formula & symmetry & system & theory & remark & result & experimental value \\
\hline
cubic perovskite BaMoO₃ & - & - & r²SCAN & - & K0 184 GPa & - \\
Sc18Hf4Zn41 & P3 & compare: mixture & PBEsol & - & PBEsol equilibrium volume 16.72 Å³ per atom; E_form at the PBEsol level -0.339 eV per atom & - \\
Ge1 Si3 & P3̄m1 & - & HSE06 & - & theoretical energy band gap 0.41 eV & - \\
magnesium telluride & Pa3̄ & - & r2SCAN+rVV10 & - & mean atomic volume 30.7 Å³ per atom & MgTe (P63mc): volume = 33.00 Å³/atom (diffraction) \\
GaWTe3 & P3 & - & r2SCAN+D4 & - & D_calc 7.33 g/cm3; energy above the lowest-energy combination of other phases 39 meV atom⁻¹ & - \\
Ti & P6/mmm & - & r²SCAN & the magnetic order is undecided & largest site-resolved magnetic moment 0.46 μB; Js 0.05 T; absolute DOS spin polarization at EF 9 %; energy of the lowest non-ferromagnetic order relative to the ferromagnetic state -1 meV per magnetic atom & - \\
Ge1 Pd2 & Pnma & - & r2SCAN+rVV10 & - & theoretical energy band gap 0.00 eV & - \\
Gd2 Mg2 N1 O11 Si3 Y1 & I4̄ & - & HSE06 & - & theoretical smallest direct gap 3.55 eV; theoretical band gap including spin-orbit coupling 3.55 eV & - \\